DFT results

With GGA-PBEsol, we obtain for Nb<sub>2</sub>CoO<sub>6</sub> [C2/m, monoclinic] a calculated E<sub>gap</sub> of 0.17 eV. Calculations on PbHf<sub>4</sub>C<sub>2</sub>Se [P-6m2, hexagonal] with PET-OMat-S (machine-learned potential) yield a bulk modulus of 137 GPa. With r2SCAN meta-GGA, we obtain for Ti2RuNiSb2 [I-42d] a hole effective mass (harmonic mean over directions) of 0.711 mₑ. With GGA-PBEsol, we obtain for LuBaP<sub>2</sub>O<sub>8</sub> [P-3m1, trigonal] (+1% (0001) biaxial strain) an average DOS within approximately ±0.4 eV of the Fermi level of 0.779 states/eV per atom, an energy difference ΔE with respect to the unstrained lattice of 1.451 meV per atom and a mean in-plane stress σ<sub>∥</sub> (positive = tensile) of 1.456 GPa. With r2SCAN meta-GGA, we obtain for Al<sub>6</sub>GaNAs<sub>6</sub> [Cm, monoclinic] (ε = +2.4% along [100], all other strain components zero) a hole effective mass (harmonic mean over directions) of 0.367 mₑ, an energy difference ΔE with respect to the unstrained lattice of 4.588 meV per atom and a uniaxial tensile stress (negative in compression) of 2.960 GPa. With DFT-LDA, we obtain for XeF<sub>2</sub> [I4/mmm, tetragonal] ([001] axis strained uniaxially by -0.75%) a hole effective mass (harmonic mean over directions) of 1.130 mₑ, an energy difference ΔE with respect to the unstrained lattice of 0.256 meV per atom and a uniaxial tensile stress (negative in compression) of -0.461 GPa. With PBEsol+SOC, we obtain for AuInSTe [R3m] a calculated E<sub>gap</sub> of 0.00 eV. Calculations on Mo<sub>2</sub>WSe<sub>4</sub>Te<sub>2</sub> [P3m1, trigonal] ([11-20] axis strained uniaxially by +1.2%) with rev-vdW-DF2 yield an average electron effective mass of 0.73 mₑ. With PBEsol+D3, we obtain for La<sub>2</sub>PAs [P4/mmm, tetragonal] a calculated E<sub>gap</sub> of 0.00 eV. Calculations on Sn<sub>5</sub>S<sub>2</sub>SeTe<sub>2</sub> [C2/m, monoclinic] with GGA-PBEsol yield a formation energy of -0.37 eV/atom. Calculations on CoIr3 [Pm-3m] (+1.2% biaxial strain in the (001) plane) with r2SCAN meta-GGA yield a ρ of 19.47 g/cm³, an average nearest-neighbor distance ⟨d<sub>NN</sub>⟩ of 2.666 angstrom, a d<sub>min</sub>(Ir–first shell) of 2.666 angstrom, a longest Ir–X distance (X = first-shell neighbor) of 2.696 angstrom and a lattice strain perpendicular to the (001) planes of -1.027 %. With r2SCAN meta-GGA, we obtain for Pt<sub>4</sub>Na<sub>2</sub>SeS<sub>5</sub> [Cm, monoclinic] a calculated minimum direct band gap of 1.135 eV. Calculations on URb<sub>2</sub>Br<sub>6</sub> [Fm-3m, cubic] with PBEsol+U (remark: doubtful) yield an average DOS within approximately ±0.2 eV of the Fermi level of 0.916 states/eV per atom and a degree of spin polarisation around E<sub>F</sub> of 100 %. Calculations on tetragonal MgPbHg2Te4 [No. 121] with B3LYP yield a calculated E<sub>gap</sub> of 1.10 eV. Calculations on CBrN [Pmmn] (on the lattice of CIN) with DD-r²SCANH yield a calculated minimum direct band gap of 9.211 eV. Calculations on BaLaTe2F [P4/nmm] with GGA-PBEsol yield a formation energy of -2.25 eV/atom. With rVV10, we obtain for C<sub>8</sub>H<sub>7</sub>NO<sub>2</sub> [P2<sub>1</sub>, monoclinic] a volume of 9.5 A^3/atom. As measured, it has a volume of 9.86 Å³/atom (110 K, diffraction). Calculations on SnH<sub>3</sub>Cl [Cmc2<sub>1</sub>, orthorhombic] with r²SCAN+D3(BJ) yield an average electron effective mass of 0.49 mₑ. Calculations on VTa<sub>3</sub>C<sub>4</sub> [Pm-3m, cubic] ([001] axis strained uniaxially by +1.6%) with DFT-LDA yield a calculated E<sub>gap</sub> of 0.00 eV. Calculations on PdCoRhV [Pmmm, orthorhombic] with PBEsol+DMFT yield a calculated E<sub>gap</sub> of 0.00 eV. Calculations on CuTa [Pm-3m, cubic] with PET-OMat-S (machine-learned potential) yield a bulk modulus of 185 GPa. With HSE06 hybrid DFT, we obtain for YScTl2Te4 [P2/m] a bulk modulus of 34 GPa. With HSE06 hybrid DFT, we obtain for HgWO4 [Cmcm] a calculated E<sub>gap</sub> of 2.42 eV. Calculations on Y6AsP4Bi [C2/m] (+0.8% uniaxial strain along [001]) with GGA-PBEsol yield a volume of 23.7 A^3/atom.